Computed values

As measured, Ta2AlC (P63/mmc) has a linear thermal expansion coefficient of 8.3 10⁻⁶/K (average over a and c axes, high-temperature diffraction). DFT (r2SCAN) predicts that 211 MAX phase Ta₂AlC has a mean linear thermal expansion (100 K) of 3.1 ppm/K, a mean linear thermal expansion (200 K) of 5.1 ppm/K, a mean linear thermal expansion (300 K) of 6.0 ppm/K, a mean linear thermal expansion (400 K) of 6.5 ppm/K, a mean linear thermal expansion (500 K) of 6.8 ppm/K and a mean linear thermal expansion (700 K) of 7.1 ppm/K.
Measurements on In2S3 (I41/amd) find a linear thermal expansion coefficient of 11.7 10⁻⁶/K (tetragonal beta, ordered-vacancy defect spinel, in the basal plane, 309 to 704 K, temperature-dependent synchrotron powder XRD). DFT (r2SCAN) gives tetragonal In₂S₃ (space group #141) a mean linear thermal expansion (100 K) of 5.4 ppm/K, a mean linear thermal expansion (200 K) of 8.4 ppm/K, a mean linear thermal expansion (300 K) of 9.4 ppm/K, a mean linear thermal expansion (400 K) of 9.8 ppm/K, a mean linear thermal expansion (500 K) of 9.9 ppm/K and a mean linear thermal expansion (700 K) of 10.1 ppm/K.
r2SCAN+rVV10 predicts that cubic ordered In₀.₈₇₅Al₀.₁₂₅Sb (space group #216) has a mean linear thermal expansion (100 K) of 2.7 ppm/K, a mean linear thermal expansion (200 K) of 4.6 ppm/K, a mean linear thermal expansion (300 K) of 5.2 ppm/K, a mean linear thermal expansion (400 K) of 5.3 ppm/K, a mean linear thermal expansion (500 K) of 5.4 ppm/K and a mean linear thermal expansion (700 K) of 5.5 ppm/K.
DFT (r2SCAN) predicts that orthorhombic NiAl₃ (space group #62) has a mean linear thermal expansion (100 K) of 5.2 ppm/K, a mean linear thermal expansion (200 K) of 9.8 ppm/K, a mean linear thermal expansion (300 K) of 11.3 ppm/K, a mean linear thermal expansion (400 K) of 12.0 ppm/K, a mean linear thermal expansion (500 K) of 12.3 ppm/K and a mean linear thermal expansion (700 K) of 12.7 ppm/K.
DFT (r2SCAN) predicts that orthorhombic ZnGeN₂ has a mean linear thermal expansion (100 K) of 1.4 ppm/K, a mean linear thermal expansion (200 K) of 3.4 ppm/K, a mean linear thermal expansion (300 K) of 4.8 ppm/K, a mean linear thermal expansion (400 K) of 5.6 ppm/K, a mean linear thermal expansion (500 K) of 6.1 ppm/K and a mean linear thermal expansion (700 K) of 6.6 ppm/K.
DFT (r2SCAN) gives L12 FePd₃ (space group #221) a mean linear thermal expansion (100 K) of 9.5 ppm/K, a mean linear thermal expansion (200 K) of 12.4 ppm/K, a mean linear thermal expansion (300 K) of 13.1 ppm/K, a mean linear thermal expansion (400 K) of 13.4 ppm/K, a mean linear thermal expansion (500 K) of 13.5 ppm/K and a mean linear thermal expansion (700 K) of 13.6 ppm/K.
DFT (r2SCAN) gives rhombohedral Sr₃ScRhO₆ (space group #167) a mean linear thermal expansion (100 K) of 5.6 ppm/K, a mean linear thermal expansion (200 K) of 9.3 ppm/K, a mean linear thermal expansion (300 K) of 10.9 ppm/K, a mean linear thermal expansion (400 K) of 11.6 ppm/K, a mean linear thermal expansion (500 K) of 12.0 ppm/K and a mean linear thermal expansion (700 K) of 12.4 ppm/K.
DFT (r2SCAN) predicts that rock-salt CaO has a mean linear thermal expansion (1000 K) of 13.4 ppm/K and a mean linear thermal expansion (1300 K) of 13.5 ppm/K.
Experiment gives PdTe2 (P-3m1) a linear thermal expansion coefficient of 30 10⁻⁶/K (Cd(OH)2 (C6) type, along c, 293 to 557 K, high-temperature X-ray diffraction). r2SCAN+rVV10 predicts that merenskyite (PdTe₂) has a mean linear thermal expansion (100 K) of 10.8 ppm/K, a mean linear thermal expansion (200 K) of 12.4 ppm/K, a mean linear thermal expansion (300 K) of 12.8 ppm/K, a mean linear thermal expansion (400 K) of 12.9 ppm/K, a mean linear thermal expansion (500 K) of 13.0 ppm/K and a mean linear thermal expansion (700 K) of 13.1 ppm/K.
DFT (r2SCAN) gives NiAs-type TiSb a mean linear thermal expansion (1000 K) of 9.9 ppm/K.
DFT (r2SCAN) predicts that hexagonal SrTa₄O₁₁ (space group #182) has a mean linear thermal expansion (1000 K) of 6.3 ppm/K and a mean linear thermal expansion (1300 K) of 6.4 ppm/K.
r2SCAN+rVV10 predicts that cubic ordered AlSb₀.₇₅As₀.₂₅ (space group #215) has a mean linear thermal expansion (1000 K) of 5.5 ppm/K and a mean linear thermal expansion (1300 K) of 5.5 ppm/K.
DFT (r2SCAN) predicts that eta-W₆Co₆C has a mean linear thermal expansion (1000 K) of 8.0 ppm/K and a mean linear thermal expansion (1300 K) of 8.0 ppm/K.
As measured, BaWO4 (I41/a) has a linear thermal expansion coefficient of 5.1 10⁻⁶/K (single crystal, in the basal plane, 298.15 to 573.15 K). DFT (r2SCAN) gives tetragonal BaWO₄ a mean linear thermal expansion (100 K) of 8.3 ppm/K, a mean linear thermal expansion (200 K) of 10.7 ppm/K, a mean linear thermal expansion (300 K) of 11.6 ppm/K, a mean linear thermal expansion (400 K) of 12.0 ppm/K, a mean linear thermal expansion (500 K) of 12.3 ppm/K and a mean linear thermal expansion (700 K) of 12.5 ppm/K.
DFT (r2SCAN) gives cubic ordered Ga₀.₂₅Al₀.₇₅P (space group #215) a mean linear thermal expansion (1000 K) of 5.3 ppm/K and a mean linear thermal expansion (1300 K) of 5.3 ppm/K.
DFT (r2SCAN) predicts that NdAg2In (space group Fm-3m) has a mean linear thermal expansion (100 K) of 15.9 ppm/K, a mean linear thermal expansion (200 K) of 17.7 ppm/K, a mean linear thermal expansion (300 K) of 18.1 ppm/K, a mean linear thermal expansion (400 K) of 18.2 ppm/K, a mean linear thermal expansion (500 K) of 18.3 ppm/K and a mean linear thermal expansion (700 K) of 18.4 ppm/K.